Simulation summary

2H delafossite AlCuO2 by r2SCAN0 => volume per atom 9.8 Å³/atom; vs measured: volume = 9.99 Å³/atom (diffraction)